First-principles data

Cs3Cl2Br (P-6m2) / GGA-PBE (remark: without LO-TO splitting) / highest optical phonon frequency at Γ 136 cm⁻¹
La2CoTiO6 (P4/mmm) / MACE-MPA-0 (machine-learned potential) (remark: without LO-TO splitting) / highest optical phonon frequency at Γ 607 cm⁻¹
1T-HfS2 (P-3m1) / DFT-LDA (remark: without LO-TO splitting) / highest optical phonon frequency at Γ 340 cm⁻¹ [measured: highest zone-centre phonon = 340.2 cm⁻¹ (1T, 300 K, Raman scattering)]
AuAg2In (Fm-3m) / GGA-PBE (remark: without LO-TO splitting) / highest optical phonon frequency at Γ 126 cm⁻¹
ordered InGa0.5Al0.5O3 (P-6m2), +0.8% axial strain in the [0001] direction / GGA-PBE (remark: without LO-TO splitting) / highest optical phonon frequency at Γ 681 cm⁻¹
MnFe2Ni3 (P4/mmm) / MEAM (force field) (remark: without LO-TO splitting) / highest optical phonon frequency at Γ 267 cm⁻¹
BaMnPBi (I4/mmm) / GGA-PBE (remark: without LO-TO splitting) / highest optical phonon frequency at Γ 246 cm⁻¹
TiWAl6 (P4/mmm), -2.4% biaxial strain in (001), no Poisson relaxation / GGA-PBE (remark: without LO-TO splitting) / highest optical phonon frequency at Γ 402 cm⁻¹
Al2AsSb (R3m) / SevenNet-0 (machine-learned potential) (remark: without LO-TO splitting) / highest optical phonon frequency at Γ 314 cm⁻¹
rutile GeO2, (001) plane strained biaxially by +1.5% / GGA-PBE (remark: without LO-TO splitting) / highest optical phonon frequency at Γ 762 cm⁻¹ [measured: unstrained GeO2 (rutile-type, P42/mnm): highest zone-centre phonon = 873 cm⁻¹ (300 K, micro-Raman spectroscopy)]
NiZnSb (F-43m) / PET-OMat-S (machine-learned potential) (remark: without LO-TO splitting) / highest optical phonon frequency at Γ 195 cm⁻¹
B2 CoSi / DFT-LDA (remark: without LO-TO splitting) / highest optical phonon frequency at Γ 286 cm⁻¹ [measured: CoSi (P213): highest zone-centre phonon = 420 cm⁻¹ (single crystal, infrared reflectivity)]
wurtzite CdSe (P63mc), (0001) plane strained biaxially by +1.6% / DFT-LDA (remark: without LO-TO splitting) / highest optical phonon frequency at Γ 190 cm⁻¹
TaMoC2 (P4/mmm) / PET-MAD-S 1.6 (machine-learned potential) (remark: without LO-TO splitting) / highest optical phonon frequency at Γ 525 cm⁻¹
InPbS2 (P4/mmm) / MACE-MPA-0 (machine-learned potential) (remark: without LO-TO splitting) / highest optical phonon frequency at Γ 145 cm⁻¹
CdAg2Sn (Fm-3m) / GGA-PBE (remark: without LO-TO splitting) / highest optical phonon frequency at Γ 105 cm⁻¹